DFT results

DFT (r2SCAN) predicts that trirutile zinc tantalate has a net magnetization of 0.00 μ_B/atom. DFT (r2SCAN) predicts that Ga2Ge2S7 (space group Cmc21) has a net magnetization of 0.00 μ_B/atom. r²SCAN+rVV10 predicts that Cd₂Se₃S (space group Cm) has a net magnetization of 0.00 μ_B/atom. DFT (r2SCAN) predicts that AlMoO₄ (space group C2/m) has a net magnetization of 0.00 μ_B/atom. rev-vdW-DF2 gives Ca₃Y₃Bi₂Se₄ (space group P-3m1) a net magnetization of 0.00 μ_B/atom. DFT (r2SCAN) gives SrCa₂PbSe₃S (space group P4/mmm) a net magnetization of 0.00 μ_B/atom. r²SCAN+rVV10 gives Tl₂MgTe₂ (space group P-3m1) a net magnetization of 0.00 μ_B/atom. r²SCAN+U predicts that post-perovskite ferric oxide (space group Cmcm) has a net magnetization of 0.00 μ_B/atom. As measured, Fe2O3 (maghemite (γ)) has a saturation moment per atom of 0.476 μB (0 K). r²SCAN+rVV10 gives Mg₃BiSb₅ (space group I2₁2₁2₁) a net magnetization of 0.00 μ_B/atom. r²SCAN+rVV10 predicts that arsenolite (arsenic trioxide) (space group Fd-3m) has a net magnetization of 0.00 μ_B/atom. DFT (r2SCAN) predicts that AgIn2AsS2 (space group Cmc21) has a net magnetization of 0.00 μ_B/atom. r²SCAN+U predicts that delafossite cuprous ferrite (space group R-3m) has a net magnetization of 0.00 μ_B/atom. Measurements on it find a saturation moment per atom of 1.25 μB (delafossite, rhombohedral, powder, in a saturating field, 8 K, pulsed-field magnetization).